Simulation summary

At the PET-MAD-S 1.6 (machine-learned potential) level, Ti$_{2}$V$_{2}$Cu$_{3}$ (P3m1, #156) shows a volume per atom of 13 A^3/atom.

At the r²SCAN level, Cd2SnGeP4 (Ama2) shows a volume per atom of 24 A^3/atom.

As measured, CdTe (F-43m) has a volume of 34.01 Å³/atom (diffraction). At the DFT-LDA level, cadmium(II) telluride (CdTe) (R$\bar{3}$m, #166) shows a volume per atom of 30 A^3/atom.

According to SevenNet-l3i5 (machine-learned potential), PtPdGeSi (Pm, #6) (under uniaxial strain of -2% in the [001] direction) has a volume per atom of 16 A^3/atom.

At the GGA-PBEsol level, AuBiCo$_{6}$In$_{4}$ (P3m1, #156) shows a volume per atom of 16 A^3/atom.

According to MACE-MPA-0+D3(BJ) (machine-learned potential), Zn5S3Se2 (R3m) (-2.25% uniaxial strain along [0001]) has a volume per atom of 21 A^3/atom.

According to PET-OMat-S (machine-learned potential), Bi$_{3}$SbV$_{4}$O$_{16}$ (P2, #3) (-0.8% (100) biaxial strain) has a volume per atom of 14 A^3/atom.

According to GGA-PBEsol, Ta$_{2}$W$_{3}$C$_{2}$N$_{3}$ (Amm2, #38) has a volume per atom of 10 A^3/atom.